Computed values

r²SCAN+D3(BJ) gives an isolated sheet of tetradymite-type Sb2SeTe2 (1 ML) an E_vac − E_CBM of 4.13 eV. DFT (PBEsol) gives rock-salt TiN (space group Fm-3m, No. 225) a DOS near E_F (about ±0.2 eV) of 0.406 states/eV per atom and a ⟨v_F⟩ of 7.272 10⁵ m/s. TPSS predicts that a (0 0 1) slab of cristobalite SiO2 (space group P41212, No. 92) (film 5.3 angstroms in thickness) has an E_vac − E_CBM of 4.29 eV. Experiment gives SiO2 (amorphous) an electron affinity of 0.9 eV (298 K). DFT (r2SCAN) gives CdTl2In2As4Se (space group R3m) (remark: doubtful: it includes the strain energy of another functional's geometry) a formation energy from the elements of -0.26 eV atom⁻¹. PET-OMAD-S+D3(BJ) (machine-learned potential) gives ordered Sb2Te2.5Se0.5 (space group Pm, No. 6) a polycrystalline shear modulus in the Voigt-Reuss-Hill approximation of 21.07 GPa, a VRH Young's modulus of 55.09 GPa and a VRH Poisson's ratio of 0.307. PBE0 gives a (1 1 0) slab of ordered Ge0.5Si0.5O2 (space group I41md, No. 109) (film 6.5 angstroms in thickness) a computed min. direct gap of 5.607 eV. DFT (PBE) gives sulfur-site phosphorus (PS) in a sheet of MoS2 (4.17% P-doped) a total spin moment per cell of 0.946 Bohr magnetons and a highest spin magnetic moment among all atomic sites of 0.131 Bohr magnetons. DFT-LDA predicts that a (0 1 0) slab of TiMoSi2 (space group P-6m2, No. 187) (film 4.4 angstroms in thickness) has a DOS near E_F (about ±0.2 eV) of 0.900 states/eV per atom. DFT (PBE) predicts that a (311)-oriented slab of Rh (t ≈ 11 Å, outermost Rh atoms replaced with Pt) has a work function Φ of 5.30 eV. DFT (r2SCAN) predicts that germanium-site antimony (SbGe) in ordered Pt2Ge0.5Si0.5 (space group Cmmm, No. 65) (1 out of 4) has a ΔE_sub of 0.92 eV. PET-OMat-S (machine-learned potential) predicts that Ge5SSe2Te2 (space group Cm) has an atomic volume of 25.3 Å3/atom. DFT (PBEsol) predicts that Si substituting for Al in RuCuAl4 (space group I422) (1 in 16) has a lattice constant a of 5.936 Å, a c of 5.084 Å, an average bond length at the dopant site (15 nearest neighbors) of 2.935 Å and a relative change in mean atomic volume of -0.931 %. DFT (r2SCAN) gives silicon-site aluminum (AlSi) (site 5 of 7) in ordered Si0.875Ge0.125 (space group Cm, No. 8) (7.14% Al-doped) a lattice constant a of 14.52 Å, a b lattice parameter of 3.862 Å, a c of 6.653 Å, an average bond length at the dopant site (4 nearest neighbors) of 2.430 Å and a relative change in mean atomic volume of 1.614 %. DFT (r2SCAN) predicts that Bi2Se (space group P-3m1, No. 164) has a DOS near E_F (about ±0.4 eV) of 0.561 states/eV per atom. DFT (PBE) predicts that the (010) surface of orthorhombic PtSi (space group Pnma) (3.6 Å film) has a work function Φ of 5.05 eV. Measurements on PtSi (Pnma) find a work function of 4.97 eV. DFT (PBEsol) gives a (11-20) slab of CoCu (space group R-3m, No. 166) (film 8.6 angstroms in thickness) a surface energy per unit area of 2.32 J/m^2. DFT (PBE) gives a (0 1 0) slab of Ta2NbC3 (space group Immm, No. 71) (film 9.0 angstroms in thickness) a work function Φ of 3.52 eV. DFT (PBEsol) gives Hf3ZrTi2N6 (space group Pm) an average distance between Ti and its 6 nearest neighbours of 2.178 Å and an average distance between Zr and its 6 nearest neighbours of 2.259 Å. DFT (PBEsol) gives hafnium-site tungsten (WHf) (site 3 of 3) in Hf5C2N3 (space group C2/m, No. 12) (20% W-doped) a lattice constant a of 10.55 Å, a b lattice parameter of 3.193 Å, a c of 7.787 Å, an average bond length at the dopant site (6 nearest neighbors) of 2.240 Å and a relative change in mean atomic volume of -3.155 %. PET-MAD-S 1.6 (machine-learned potential) predicts that CuGaSSe (space group P3m1, No. 156) (remark: without LO-TO splitting) has a highest-frequency Γ mode without LO–TO splitting of 312 cm^-1. revPBE predicts that a neutral tantalum antisite on the tungsten site (TaW) in TaWS2Se2 (space group P3m1, No. 156) (24-atom supercell) has a DOS near E_F (about ±0.4 eV) of 0.472 states/eV per atom. DFT (PBE) gives a (1 1 0) slab of Zr2PdZn (space group P4/mmm, No. 123) (film 4.8 angstroms in thickness) a computed band-gap energy of 0.00 eV. PBE+D3(BJ) gives γ-InSe (space group R3m) (remark: doubtful: the gap is so narrow that the bands may be inverted) an electron effective mass of 0.06 m_e. Measurements on it find an electron mass of 0.138 m_e (gamma polytype, rhombohedral, in the basal plane, cyclotron mass measurement). rev-vdW-DF2 gives an isolated sheet of tungstenite (WS2) (space group P63/mmc, No. 194) (2L) a computed band-gap energy of 1.42 eV. When WS2 (2H monolayer, P63/mmc) is measured, the optical gap is 2.02 eV (monolayer, film, 80 K, photoluminescence).